DFT results

CuTaO3 in R-3c was studied in r²SCANh, where its calculated E_gap equals 1.72 eV. Experimentally, CuTaO3 (R-3c) has a band gap of 2.23 eV (powder, diffuse reflectance). Bi4Ti3O12 in I-43d (carriers: electrons) was studied in HSE06 with spin-orbit coupling where it matters, at 300 K, where its n-type DOS effective mass md* at the HSE06 level equals 4.47 m_0. SiO₂ in P4₂/nmc was studied in HSE, where its calculated E_gap equals 6.78 eV. In experiments on SiO2 (amorphous, fused silica), the band gap is 9.0 eV (298 K). Within r²SCAN, Mo₄Ta₅B₂ (151) in Cmmm is found to have a work function φ of 4.08 eV. Within r²SCAN, Mn3CoB4 in Imm2 is found to have a magnetic moment of 0.92 μB/atom. Within GGA-PBEsol, YCdZn2P3 in Cmc21 is found to have a volume per atom of 19.9 Å³/atom. Within r²SCAN+D4, with independent particles, Ta₄C₃S₂ in P3̄m1 is found to have a k_film(248 nm) of 1.81 and a thin-film refractive index (n) at λ = 248 nm of 2.54. Cd₂AsI in I4̄2d (temperature: 300) was studied in r²SCAN+rVV10, where its phonon thermal conductivity κph in the direction where it is highest, from the Boltzmann equation with r2SCAN at 300 K equals 0.72 W/m·K, its lattice contribution to the thermal conductivity at 300 K (directional average, single isotope per element, r2SCAN + BTE) equals 0.69 W/m·K, its r2SCAN BTE 4ph share of heat-carrying phonon scattering at T = 300 K equals 40.7 %, its phonon mean free path at which the normalized cumulative κL reaches 0.5 (BTE with r2SCAN, T = 300 K) equals 17.7 nm, its κL along a at 300 K (BTE, r2SCAN) equals 0.67 W/m·K and its b-axis lattice thermal conductivity at 300 K from the Boltzmann transport equation with r2SCAN equals 0.67 W/m·K. Within r²SCAN, the (10-10) surface of Li2IrSi3 in P63/mmc is found to have a work function φ of 3.80 eV. Within r²SCAN, Pt₅Ba (112̄0) in P6/mmm is found to have a work function φ of 4.23 eV. Within r²SCAN+D4, Ga₄O₁₁As₂ in P1 is found to have a bulk modulus of 32 GPa. Within r²SCAN, In₁₁AuRb₈ in P6₃/m is found to have a clamped-ion permittivity ε∞ computed with the r2SCAN functional of 9.78. Within r²SCAN+U, Cu₃TlO₂ in C2/m is found to have a calculated E_gap of 1.01 eV. ZrBa₂TeO₆ in Fm3̄m was studied in HSE, where its calculated E_gap equals 3.13 eV. CuBO2 in I-42d (temperature: 300) was studied in Boltzmann equation in r²SCAN+U, where its isotropically averaged lattice contribution to the thermal conductivity at 300 K (DFT+U, r2SCAN functional) equals 9.50 W/m·K, its smallest principal value of the lattice thermal conductivity tensor at 300 K from the Boltzmann transport equation with r²SCAN+U equals 9.27 W/m·K, its r2SCAN+U Boltzmann-transport phonon thermal conductivity anisotropy factor (highest/lowest direction) at T = 300 K equals 1.08, its mean relative phonon linewidth at 300 K (BTE, r2SCAN+U) equals 2.65 % and its relative contribution of phonon coherences to the lattice thermal conductivity at 300 K (BTE, r2SCAN+U) equals 5.46 %. Within r²SCAN+rVV10, AgRbSe₂ (211) in P4/mbm is found to have a surface energy of 0.35 J/m². Te₃O₈ in C2 (temperature: 300) was studied in HSE, where its component of the lattice thermal conductivity tensor along c at 300 K (DFT-HSE06, BTE) equals 10.07 W/m·K. Within r²SCAN, GaLuO₃ in R3̄ is found to have an enthalpy of formation of -2.88 eV/atom. Sc₂Y₂Te₃Se₂S₂ in P1̄ was studied in r²SCAN, where its elastic shear modulus equals 28 GPa and its modulus of elasticity equals 69 GPa. Within HSE, Bi₃SmO₆ in R3 (remark: 4f levels left out) is found to have a calculated E_gap of 3.34 eV. RuP (001) in P1̄ was studied in r²SCAN, where its surface energy equals 1.61 J/m². LuGaB₂O₆ in R3̄ was studied in r²SCANh, where its enthalpy of formation equals -2.86 eV/atom. Ni₂Sr₃O₆ in R3̄c (temperature: 300) was studied in Boltzmann equation in PET-OMat, on a structure that the potential relaxed and DFT didn't, where its MLIP-BTE average phonon linewidth normalized by frequency at 300 K equals 2.80 %, its coherence fraction κC/κL at 300 K (MLIP, BTE) equals 9.40 %, its 4ph share of the total scattering rate of heat-carrying phonons at 300 K (phonon BTE with an ML potential) equals 5.1 % and its thermal-conductivity-weighted median phonon mean free path at 300 K from the BTE with a machine-learning interatomic potential equals 29.7 nm. Within HSE, rhombohedral BiBaO₃ is found to have a calculated E_gap of 0.76 eV. AcZrNbO6 in P21/c was studied in PBE0 (remark: without LO-TO splitting), where its highest optical phonon frequency at Γ equals 841 cm-1. Within Boltzmann equation in PET-MAD, on a structure that the potential relaxed and DFT didn't, Be₂Zn₃GeP₂Se₄ in P4̄m2 (temperature: 300) is found to have a coherence fraction κC/κL at 300 K (MLIP, BTE) of 0.46 %, a 4ph share of the total scattering rate of heat-carrying phonons at 300 K (phonon BTE with an ML potential) of 7.8 %, a thermal-conductivity-weighted median phonon mean free path at 300 K from the BTE with a machine-learning interatomic potential of 195.3 nm, an aa component of the lattice thermal conductivity tensor at 300 K (phonon Boltzmann equation, ML interatomic potential) of 28.22 W/m·K, a MLIP-based phonon thermal conductivity in the b direction at 300 K from Boltzmann transport theory of 28.22 W/m·K and a lattice thermal conductivity κL in the c direction at 300 K from the phonon BTE with a machine learning interatomic potential of 14.69 W/m·K. As₂O₂S in P2₁/c was studied in r²SCAN+rVV10, where its ρ equals 3.74 g/cm^3, its E_compound − E_competing phases equals 85 meV per atom and its E_coh equals 3.82 eV/atom. AlInO₃ in P6₃/mmc was studied in r²SCAN+rVV10, at 300 K with vibrations, where its V(300 K) from r2SCAN with phonon contributions equals 10.90 Å³/atom. Within MPB, on r²SCAN+rVV10 with the gap of HSE06, ordered In₀.₂₅Al₀.₇₅As in Pmn2₁ is found to have a minimum wavelength for anomalous GVD in a waveguide of 711 nm. ordered Sn₂Ge₀.₅Si₀.₅Se₁.₅S₂.₅ in P1 was studied in r²SCAN+rVV10, where its enthalpy of formation equals -0.49 eV/atom. Within GGA-PBEsol, Be₂CuNi₂Y in Cmmm is found to have a calculated E_gap of 0.00 eV. Al₅Ni₄Mn₇ in P4̄3m was studied in r²SCAN, where its volume per atom equals 12.9 Å³/atom.